Calculated properties

r²SCAN+rVV10 predicts that the (10-11) surface of BaCl6Mg2 [P-31m] (remark: about 0.4 eV less on a face of like energy) has a semilocal electron affinity of 1.78 eV and a semilocal ionisation energy of 8.02 eV. When GaMo4Se4Te4 (F-43m) is measured, the volume is 23.03 Å³/atom (diffraction). r²SCAN+rVV10 predicts that GaMo4Se4Te4 [F-43m] has a volume of 23.4 Å³/atom. In the lab, La3CuGeSe7 (P63) shows a band gap of 2.0 eV (hexagonal, approximate value). HSE predicts that La3CuGeSe7 [P63] has a computed least direct gap of 2.24 eV and a computed band gap with spin-orbit coupling of 2.06 eV. r²SCAN gives Co3Ge5Si [C2/m] a computed band gap of 0.00 eV. r²SCAN predicts that ScAl3 (scandium trialuminide) [P63/mmc] has a spin polarisation of the current, negative for the minority spin of 0.00 %, a lowest plasma frequency of any direction of 5.03 eV, a highest plasma frequency of any direction of 5.07 eV, a resistivity times mean free path of 12.8 10⁻¹⁶ Ω m², a resistivity times mean free path, along the best axis of 12.3 10⁻¹⁶ Ω m² and a resistivity times mean free path, along the worst axis of 13.1 10⁻¹⁶ Ω m². GGA-PBEsol predicts that Nb3Se4 [P63/m] has a shear modulus of 50 GPa and a Young's modulus of 125 GPa. When PtS (tetragonal, B17, P42/mmc) is measured, the band gap is 0.64 eV (polycrystal, thermal gap, p-type). HSE gives PtS (platinous sulfide) [P42/m] a computed least direct gap of 1.36 eV. When ReSeS (alloy, P-1) is measured, the optical gap is 1.39 eV (exciton peak in optical absorption). HSE predicts that ReSeS [P-1] has a computed least direct gap of 1.88 eV. GGA-PBEsol predicts that FeP15Tb16 [Im-3m] has a volume of 22.3 Å³/atom. r²SCAN gives Mn2NiPtSb2 [R3m] a largest atomic moment of 3.99 μB, a magnetisation of 0.86 T, a size of the spin polarisation at Fermi level of 44 % and a lead of parallel spins over the best other order of 131 meV per magnetic atom. r²SCAN+rVV10 predicts that the (11-20) surface of Pd20Te7 [R-3] (remark: perhaps lowered by a distortion) has a surface energy of 1.08 J/m2. r²SCAN predicts that In2TiZr9 [P4/mmm] has a volume of 22.2 Å³/atom. GGA-PBEsol predicts that the (1 0 0) surface of A15 Nb3Sb has a work function of 3.94 eV. r²SCAN predicts that PaScTc2 [Fm-3m] has a formation energy of -0.36 eV/atom. r²SCAN gives the (1 1 0) surface of Li2Mg10Sr [Fmmm] a work function of 3.34 eV. r²SCAN gives the (0 0 1) surface of Al3Fe2 [I4/mmm] a work function of 3.28 eV.